Calculated properties

Q: What does r2SCAN give for MoNi4 in R-3m?
A: The magnetic moment per atom is 0.5 μB per atom.

Q: What does r2SCAN give for Ba2IrZnO6 in Fm-3m (+2% biaxial strain in the (001) plane) (remark: not the ground state)?
A: The magnetic moment per atom is 0.3 μB per atom.

Task: estimate the HSE06 result for triclinic nickel tungstate in P-1 (remark: not the ground state).
Answer: magnetic moment per atom 0.3 μB per atom

Q: What does PBEsol+SOC give for MgFeNi2C in P4/mmm (-1.5% uniaxial strain along [100], other dimensions held)?
A: The magnetic moment per atom is 0.0 μB per atom.

Q: What does PBEsol0 give for trigonal Ca2MnO3 in P-3m1?
A: The magnetic moment per atom is 0.8 μB per atom.

Q: What does r2SCAN give for tetragonal MnCr7 in I4/mmm (remark: doubtful)?
A: The magnetic moment per atom is 0.1 μB per atom.

Task: estimate the HSE06 result for Fe3PbGe2 in P-6m2 (on the lattice of Fe3Sn2Pb).
Answer: magnetic moment per atom 1.5 μB per atom

Q: What does HSE12s give for orthorhombic MnPtNi4 in Cmmm (+1.5% axial strain along [100] at fixed cross-section)?
A: The magnetic moment per atom is 1.4 μB per atom.

Task: estimate the vdW-DF-cx result for rhombohedral CoIrF6 in R-3 (external pressure of 3 GPa).
Answer: magnetic moment per atom 0.5 μB per atom

Q: What does HSE06 give for L12 VNi3 in Pm-3m?
A: The magnetic moment per atom is 0.3 μB per atom.

Task: estimate the PBEsol result for tetragonal GdTaSbO in P4/nmm.
Answer: magnetic moment per atom 1.7 μB per atom

Q: What does LDA give for LaMn2Si2 in I4/mmm?
A: The magnetic moment per atom is 0.6 μB per atom.
Measurements on it find a net moment of 0.688 μB/atom (give or take 0.08, the ferromagnetic component of a canted order, at 3 K, by neutron diffraction, on a powder).

Q: What does r²SCAN+rVV10 give for monoclinic PbCr2I6 in C2/m?
A: The magnetic moment per atom is 0.9 μB per atom.

Q: What does PBEsol give for orthorhombic FeRhCo4 in Amm2?
A: The magnetic moment per atom is 1.6 μB per atom.

Q: What does optB86b-vdW give for rhombohedral VFe2Ni in R-3m (constrained to the MnFe2Ni lattice)?
A: The magnetic moment per atom is 1.1 μB per atom.

Q: What does MS-B86bl give for cubic Ni7Ge in Fm-3m?
A: The magnetic moment per atom is 0.5 μB per atom.

Q: What does HSE12s give for tetragonal iron thiogallate in P-42m (remark: not the ground state)?
A: The magnetic moment per atom is 0.6 μB per atom.

Q: What does revTPSS give for K2ScRuO6 in Amm2?
A: The magnetic moment per atom is 0.1 μB per atom.

Task: estimate the r2SCAN result for trigonal CaVZnF6 in P312 ((0001) in-plane biaxial strain of +1.2%).
Answer: magnetic moment per atom 0.3 μB per atom

Q: What does PBEsol give for tetragonal FeCo3Ga4 in P4/mmm (remark: doubtful)?
A: The magnetic moment per atom is 0.0 μB per atom.

Q: What does LDA give for triclinic VCr3Se3S3 in P1 (remark: not the ground state)?
A: The magnetic moment per atom is 1.1 μB per atom.

Task: estimate the BLYP result for Ni5Ag in P4/mmm.
Answer: magnetic moment per atom 0.5 μB per atom

Q: What does MS-PBEl give for orthorhombic Rh2Ni3 in Immm?
A: The magnetic moment per atom is 0.8 μB per atom.

Task: estimate the HSE06 result for Co2FeSi in Fm-3m (-3.6% uniaxial strain along [001]).
Answer: magnetic moment per atom 1.5 μB per atom
In the lab, unstrained Co2FeSi (Heusler L2_1, Fm-3m) shows a saturation moment per atom of 1.5 μB (low temperature magnetometry).

Q: What does HISS give for tetragonal CoGa2Se4 in I-42m ((001) in-plane biaxial strain of -1.5%)?
A: The magnetic moment per atom is 0.0 μB per atom.

Q: What does mBEEF give for OsHBr6 in C2/m (at 2 GPa)?
A: The magnetic moment per atom is 0.0 μB per atom.

Task: estimate the r²SCAN+rVV10 result for TiPt2Se4Te2 in P-3m1 (-1% uniaxial strain along [11-20]).
Answer: magnetic moment per atom 0.0 μB per atom

Q: What does r2SCAN give for orthorhombic FeNiPd7 in Fmm2?
A: The magnetic moment per atom is 0.7 μB per atom.

Q: What does HISS give for orthorhombic copper stannate in Pmma?
A: The magnetic moment per atom is 0.2 μB per atom.

Task: estimate the HSE06 result for tetragonal Sc2HfVO in P4/mmm (remark: not the ground state).
Answer: magnetic moment per atom 0.5 μB per atom

Task: estimate the HSE06 result for Sr2Li2CoO2S2 in I4/mmm (-0.75% uniaxial strain along [001]).
Answer: magnetic moment per atom 0.3 μB per atom

Q: What does r2SCAN give for trigonal KFeO6Cl in P312?
A: The magnetic moment per atom is 0.2 μB per atom.